Computed values

Task: estimate the r2SCAN+rVV10 result for Bi2HgSe4 (space group C2/m).
Answer: volume 28.4 Å³/atom

Task: estimate the DFT (PBE) result for K2Pb2Si2O7 (space group P-3).
Answer: volume 17.2 Å³/atom

When SrBe(OH)4 (I41/acd) is measured, the volume is 9.79 Å³/atom (293 K, diffraction).
Q: What does r2SCAN+rVV10 give for SrBe(OH)4 (space group C2)?
A: The volume is 8.7 Å³/atom.

Q: What does r2SCAN+rVV10 give for CuGaTeI (space group P3m1)?
A: The volume is 28.3 Å³/atom.